Calculated properties

We ran DFT (PBE) on PbSnSTe (R3m) and found that its length of lattice vector a is 4.388 angstrom, its c is 21.57 angstrom, its calculated density is 6.725 g/cc and its avg. NN distance r_NN is 3.023 angstrom.
We ran DFT (PBE) on the lanthanum nickel zinc antimonide La2NiZnSb4 (P-4m2) and found that its volume is 25 Å³ per atom.
We ran optB88-vdW on intermetallic CuPd2AuSn2 (P-3m1) (at 5 GPa) and found that its DOS near E_F (about ±0.2 eV) is 0.253 states/eV per atom.
We ran SCAN on PbZrO3 (I4/m) and found that its computed direct band gap is 2.561 eV.
When Re2FeB2 (P4/mbm) is calculated with r2SCAN meta-GGA, the volume is 10 Å³ per atom.
When the titanium tungsten oxide TiWO5 (I4mm) is calculated with SevenNet-0+D3(BJ) (machine-learned potential), the volume is 18 Å³ per atom.
We ran DFT (PBEsol) on K5Cl4I (R-3m) (at 4 GPa) and found that its static ε_r is 4.
We ran rev-vdW-DF2 on RbPb2AsBr2 (P-6m2) and found that its stiffness matrix element C33 is 55.48 GPa, its stiffness matrix element C44 is 18.06 GPa, its VRH Poisson's ratio is 0.305, its v_L (polycrystal) is 2.750 km s⁻¹, its isotropic aggregate V_S is 1.456 km s⁻¹ and its Debye temperature (elastic) is 148.6 K.
When V6GeSi (Pm-3) (+1% uniaxial strain along [001]) is calculated with DFT (PBE), the calculated density is 6.345 g/cc, the avg. NN distance r_NN is 2.391 angstrom, the minimum first-shell coordination distance d_min of V is 2.275 angstrom, the longest V–neighbour distance in the first coordination sphere is 2.924 angstrom and the avg. transverse strain ε_T is -0.335 %.
We ran PBE+D3(BJ) on Mo2S3Te (Imm2) (+1.6% uniaxial strain along [100], other dimensions held) and found that its computed direct band gap is 0.558 eV.
We ran DFT (PBE) on Pt3Ni3Ge2Si (Pm) (-4.5% biaxial strain in the (001) plane) and found that its DOS near E_F (about ±0.2 eV) is 0.257 states/eV per atom.
We ran r2SCAN meta-GGA on bismuth sodium titanate (C2/m) (-2% biaxial strain in the (100) plane) and found that its computed direct band gap is 3.190 eV. Experiment gives unstrained Bi0.5Na0.5TiO3 (rhombohedral perovskite, R3c) a band gap of 3.07 eV (powder, UV-vis absorption).